Formula, Symmetry, Functional, Result, experiment
In(OH)3, R-3, GGA-PBEsol, average volume per atom 8.8 Å3/atom, -
CrB-type NiB, -, "BEEF-vdW, with its ensemble's spread", enthalpy of formation -0.21 eV atom⁻¹, formation enthalpy = -46 kJ/mol (quoted from thermochemical reference data)
tetragonal Zn3As2, P4_2/nmc, r2SCAN meta-GGA, enthalpy of formation -0.22 eV atom⁻¹, formation enthalpy = -0.282 eV/atom
β-LiGaO2, -, AM05, lattice parameter a 5.417 Å; unit-cell edge length b 6.402 Å; c-axis length 5.042 Å, "a = 5.406, c = 5.013 Å (on the paper's own axes)"
K2Zn(CN)4, Fd-3m, vdW-DF3-opt2, elastic stiffness constant C33 27.0 GPa; elastic stiffness constant C44 2.9 GPa; elastic stiffness constant C66 2.9 GPa, -
tetragonal CeCu2Si2, I4/mmm, revPBE+D3, average volume per atom 15.4 Å3/atom, "volume = 16.59 Å³/atom (198 K, diffraction)"
cubic NaBrO3, P2_13, revPBE, theoretical min. direct gap 4.68 eV, -
portlandite (Ca(OH)2), -, BLYP, polycrystalline shear modulus G 14.4 GPa; tensile modulus (isotropic) 35.2 GPa; Poisson's ratio (polycrystalline average) 0.225; elastic stiffness constant C11 91.4 GPa; elastic stiffness constant C12 26.4 GPa; elastic stiffness constant C13 2.5 GPa, "shear modulus = 21.2 GPa (single crystal, Brillouin scattering), Young's modulus = 52.2 GPa (single crystal, Brillouin scattering), Poisson's ratio = 0.225 (portlandite, polycrystal average from single-crystal elastic constants, Brillouin spectroscopy), C11 = 99.28 GPa (portlandite), C12 = 32.1 GPa (single crystal, Brillouin scattering), C13 = 8.4 GPa (portlandite, single crystal, Brillouin spectroscopy)"
tetragonal LuAu2, I4/mmm, GGA-PBE, average volume per atom 20.4 Å3/atom, -
Ag2VI3O11, Pbca, PBE+U, average volume per atom 15.4 Å3/atom, -
tetragonal Ag3CuS2, I4_1/amd, r2SCAN meta-GGA, energy of cohesion 3.19 eV atom⁻¹, -
EuZn2P2, P-3m1, LAK, enthalpy of formation -0.84 eV atom⁻¹, -